First-principles data

Mg2InSbN4 [Pmn2_1, orthorhombic] was studied in HSE06, where its calculated lowest direct bandgap equals 2.24 eV.
Measurements on CuGaO2 (R-3m) find a band gap of 2.55 eV (powder, optical absorption). Measurements on CuGaO2 (Pna21) find a band gap of 1.47 eV (powder, diffuse reflectance absorption edge). 3R-copper gallium oxide was studied in HSE06, where its calculated lowest direct bandgap equals 3.82 eV and its calculated Eg (with SOC) equals 2.45 eV.
BaZr2F10 [C2/c, monoclinic] was studied in HSE06, where its calculated lowest direct bandgap equals 8.30 eV and its calculated Eg (with SOC) equals 8.29 eV.
LiMgH3 [R3c, rhombohedral] was studied in HSE06, where its calculated lowest direct bandgap equals 5.47 eV.
Cs2NaAl3F12 [R-3m, rhombohedral] was studied in HSE06, where its calculated lowest direct bandgap equals 9.48 eV and its calculated Eg (with SOC) equals 9.45 eV.
Measurements on SbSiTe3 (R-3) find a band gap of 0.6 eV (powder, optical absorption edge). Within HSE06, SbSiTe3 [R-3, rhombohedral] is found to have a calculated lowest direct bandgap of 0.92 eV.
MgCd2S3 [Cmc21] was studied in HSE06, where its calculated lowest direct bandgap equals 2.94 eV.
Y3IrO6 [R-3] was studied in HSE06, where its calculated lowest direct bandgap equals 3.85 eV and its calculated Eg (with SOC) equals 3.64 eV.
In experiments on Li2O2 (P63/mmc), the optical gap is 3.0 eV (powder, 295 K, UV/Vis diffuse reflectance). Within HSE06, hexagonal lithium peroxide [P6_3/mmc, hexagonal] is found to have a calculated lowest direct bandgap of 4.45 eV.
LiPbCl3 [Cmcm] was studied in HSE06, where its calculated lowest direct bandgap equals 4.92 eV and its calculated Eg (with SOC) equals 4.15 eV.
Within r2SCAN, ilmenite-type CuVO3 [R-3] is found to have a calculated lowest direct bandgap of 0.75 eV.
lithium iodate [Pna2_1, orthorhombic] was studied in HSE06, where its calculated lowest direct bandgap equals 5.32 eV.